Computed values

Crystal & Symmetry & Case & Theory & Remark & Result & lab value \\
\hline
CdMgS2 & P3m1 & neutral Cd vacancy, 36-atom cell, from the pure elements & r2SCAN+D4 & - & formation energy 4.8 eV & - \\
TiSnSe4 & Pmn21 & - & rev-vdW-DF2 & doubtful: it includes the strain energy of another functional's geometry & formation energy -0.7 eV per atom & - \\
GeCSi$_6$ & Cm, #8 & (010) surface, film 9.3 angstroms in thickness & PBE & - & density of states within about 0.2 eV of the Fermi level 0.251 states/eV per atom & - \\
Ti2NbN3 & P-3m1 & O substituting for N (next to 6 Ti), 1 in 12 & MACE-MPA-0 (machine-learned potential) & - & substitution energy -1.7 eV & - \\
vacancy-ordered double perovskite Cs2SnBr6 & Fm-3m & (111) surface, 12.5 Å film & PBEsol & - & surface energy 0.1 J/m² & - \\
Co$_9$S$_8$ & I4/mmm, #139 & neutral cobalt on the sulfur site (Co$_{\mathrm{S}}$) (4-fold site), 34 atoms/cell & r2SCAN+rVV10 & - & density of states within about 0.4 eV of the Fermi level 0.442 states/eV per atom; spin polarisation near the Fermi level 5.86 %; net spin moment of the cell 5.731 μB; largest spin moment on one atom 2.157 μB & - \\
Ta$_3$MoSe$_8$ & P1, #1 & neutral missing selenium atom (V$_{\mathrm{Se}}$) (site 4 of 8), 24 atoms/cell & optB88-vdW & doubtful & density of states within about 0.4 eV of the Fermi level 0.421 states/eV per atom & - \\
CaAg & Cmcm, #63 & - & r²SCAN & - & formation energy -0.3 eV per atom & formation enthalpy = -56 kJ/mol (alpha-TlI type, solution calorimetry) \\